Simulation summary

rutile titanium(IV) oxide (P42/mnm) | PBE+U | theoretical bandgap: 2.38 eV; vs experimental value: band gap = 3.05 eV (rutile, approximate)
tetragonal Ti2Mo2CN (I-4m2), (100)-oriented surface, slab thickness = 4.2 Å | GGA-PBEsol | theoretical bandgap: 0.00 eV
tetragonal hafnium(IV) oxide (HfO2) (P42/nmc) | HSE06 | theoretical bandgap: 6.33 eV; vs experimental value: HfO2 (phase not stated): band gap = 5.55 eV
rhombohedral ordered W0.8Mo0.2 (R-3m) | r²SCAN | theoretical bandgap: 0.00 eV
sulvanite-type Cu3TaS4 (P-43m) | GGA-PBEsol | theoretical bandgap: 1.89 eV; vs experimental value: band gap = 2.83 eV (powder, optical spectroscopy)
orthorhombic WZrSi2 (Pmc21), (010)-oriented surface, slab thickness = 5.0 Å | r²SCAN | theoretical bandgap: 0.00 eV
In2GaAs3 (I-4m2), (100) surface, 6.3 Å film | HSE03 | theoretical bandgap: 0.64 eV
monoclinic ordered Bi2S1.5Te1.5 (Cm) | r²SCAN | theoretical bandgap: 0.67 eV; vs experimental value: Bi2S1.5Te1.5 (alloy, R-3m): band gap = 0.2 eV (ARPES at 10-80 K)
6R-PbI2 (R-3m) | HSE06 | theoretical bandgap: 2.92 eV; vs experimental value: PbI2 (hexagonal, P-3m1): band gap = 2.32 eV (298 K)
MnCoAs (Pmm2), (100) surface, 5.3 Å film | LDA | theoretical bandgap: 0.00 eV
zinc-blende InSb (F-43m) | MS2 (remark: doubtful: so small a gap may close between the k-points) | theoretical bandgap: 0.04 eV; vs experimental value: band gap = 0.16 eV
monoclinic ZnSnAsP (Cc) | optB88-vdW (remark: doubtful: the gap is so narrow that the bands may be crossed or inverted) | theoretical bandgap: 0.13 eV
hexagonal diamond Si (P63/mmc), (0001) surface, 12.7 Å film, hydrogen-capped | HSE06 | theoretical bandgap: 1.38 eV; vs experimental value: bulk Si (4-layer polytype, P63/mmc): band gap = 1.2 eV (optical transmission)
Sn2SSe3 (Pm), sheet, 3 layers | PBE+D3(BJ) | theoretical bandgap: 0.67 eV
monoclinic HfPtS4 (C2/m) | GLLB-SC | theoretical bandgap: 1.10 eV
hexagonal WSeTe (P63mc), isolated sheet, 2-layer-thick film | PBE+D3(BJ) | theoretical bandgap: 0.85 eV